1. vacancy-ordered double perovskite Rb2SeBr6 in Fm-3m: LDA cell volume per atom 29 Å³/atom
2. ZrIr2As2 in I4/mmm: MACE-MPA-0 (machine-learned potential) (remark: doubtful: it relaxed to a cell whose proportions differ from the given one's by over 8%) cell volume per atom 17 Å³/atom
3. LaHf2Cu3In6 in C2/m: r2SCAN cell volume per atom 21 Å³/atom
4. AgZn2AlS4 in I-42m: r2SCAN+D3(BJ) cell volume per atom 20 Å³/atom
5. SnO2 in Pbca: r2SCAN+SOC cell volume per atom 13 Å³/atom [lab value: SnO2 (P42/mnm): volume 11.91 Å³/atom (diffraction)]
6. Rb2LiTeH in P4/mmm: PBEsol cell volume per atom 29 Å³/atom
7. PtIn2 in I4/mcm: HSE06 cell volume per atom 21 Å³/atom [lab value: PtIn2 (Fm-3m): volume 21.37 Å³/atom (diffraction)]
8. TlInSeBr6 in I-4: PBEsol cell volume per atom 30 Å³/atom
9. BaRh2Zn in R-3m: PBEsol cell volume per atom 23 Å³/atom
10. HgMoO4 in C2/c, +1.6% uniaxial strain along [100]: r2SCAN cell volume per atom 14 Å³/atom [lab value: unstrained HgMoO4 (C2/c): volume 13.58 Å³/atom (diffraction)]
11. In2Al2PSb3 in R3m: GAM cell volume per atom 31 Å³/atom
12. MoAs in P-6m2, -2% strain applied along the [0001] axis: rSCAN cell volume per atom 16 Å³/atom